formula, symmetry, system, theory, remark, result, experiment
Pb2Si, Imma, -, LAK, -, density of states within about 0.2 eV of the Fermi level 0.472 states/eV per atom, -
ordered Sn0.125Si0.375Ge0.5, R3m, -, r²SCAN, without LO-TO splitting, highest zone-center phonon frequency 404 cm-1, -
NaSbTe2, P4mm, -, GGA-PBEsol, -, formation energy -0.38 eV/atom, -
PbCdSn2Sb4, I-4, "(001) biaxial strain, ε∥ = +1.6%, ε⊥ = 0", r2SCAN+rVV10, -, "density of states within about 0.2 eV of the Fermi level 0.306 states/eV per atom; energy relative to the unstrained cell 4.940 meV/atom; mean in-plane stress, positive in tension 1.283 GPa", -
SnGe3SeTe3, Pm, ε_biax = -1% in the (001) plane, HSE, -, calculated smallest direct gap 0.831 eV, -
NiCuAl, Cmcm, "(010) biaxial strain, ε∥ = +2.4%, ε⊥ = 0", HSE, -, "density of states within about 0.2 eV of the Fermi level 0.221 states/eV per atom; energy relative to the unstrained cell 14.55 meV/atom; mean in-plane stress, positive in tension 7.754 GPa", -
SrVNO2, Ima2, on the lattice of SrNbNO2, DD-RSH-CAM+SOC, -, calculated band gap 3.56 eV, -
Pt2Te, P63/mmc, +4.5% uniaxial strain along [1-100], BEEF-vdW, -, density of states within about 0.2 eV of the Fermi level 0.511 states/eV per atom, -
ScRhGa5, P4/mmm, -, HSE, -, lowest optical phonon at the zone centre (negative if imaginary) 95.20 cm⁻¹, -
full-Heusler Co2FeAl, -, uniaxially strained by -1.5% along [111], GGA-PBEsol, -, "density of states within about 0.2 eV of the Fermi level 0.283 states/eV per atom; mean Fermi velocity 5.939 10⁵ m/s; spin polarisation near the Fermi level 52.12 %; largest spin moment on one atom 2.717 μB; energy relative to the unstrained cell 3.040 meV/atom; uniaxial stress, positive in tension -5.979 GPa", "CoFe0.5Al0.5 (Pm-3m): ordered moment = 2.68 μB (film, 10 nm, for Fe, 300 K, XMCD sum rules)"
Li4HF3, Pm-3m, -, AM05, -, calculated smallest direct gap 6.841 eV, -
NbWTiC3, Cm, -, r²SCAN, -, "density of states within about 0.2 eV of the Fermi level 0.586 states/eV per atom; Drude plasma energy (mean over directions) 2.974 eV; resistivity times mean free path, ρλ (mean over directions) 13.88 10⁻¹⁶ Ω m²", -
Ti4Cr, I4/m, -, GGA-PBEsol, -, lowest optical phonon at the zone centre (negative if imaginary) 64.87 cm⁻¹, -
AlBP2, R3m, -, TASK, -, calculated band gap 1.21 eV, -
HfCoNiSi3, R3m, at a pressure of 2 GPa, WC, -, calculated band gap 0.00 eV, -
Ba3SrSn8, Pmn21, -, optB88-vdW, -, calculated band gap 0.00 eV, -